First-principles data

Q: What does SevenNet-l3i5+D3(BJ) (machine-learned potential) give for InSeF (C2/m)?
A: The mean atomic volume is 21.1 Å^3/atom.

Q: What does r2SCAN give for MgCN2 (R-3m) (at p = 8 GPa)?
A: The mean atomic volume is 10.1 Å^3/atom.

In the lab, Sc2RuIn (P4/mmm) at ambient pressure shows a volume of 19.23 Å³/atom (293 K, diffraction).
Task: estimate the MS2 result for Sc2RuIn intermetallic (P4/mmm) (at p = 3 GPa).
Answer: mean atomic volume 18.7 Å^3/atom

Q: What does HSE06 give for Ba3Fe2PbSe9 (barium iron lead selenide) (P-3m1)?
A: The mean atomic volume is 29.3 Å^3/atom.

Task: estimate the SCAN+rVV10 result for HfSiCSn (P3m1).
Answer: mean atomic volume 18.4 Å^3/atom

Q: What does PET-OMAD-S (machine-learned potential) give for RhB2 (rhodium boride) (Pmmn)?
A: The mean atomic volume is 9.0 Å^3/atom.

Task: estimate the PBEsol result for HfAu4 intermetallic (I4/m).
Answer: mean atomic volume 17.4 Å^3/atom

When unstrained B (R-3m) is measured, the volume is 7.32 Å³/atom (diffraction).
Q: What does MACE-MPA-0 (machine-learned potential) give for α-B (R-3m) (+1.5% uniaxial strain along [11-20])?
A: The mean atomic volume is 7.2 Å^3/atom.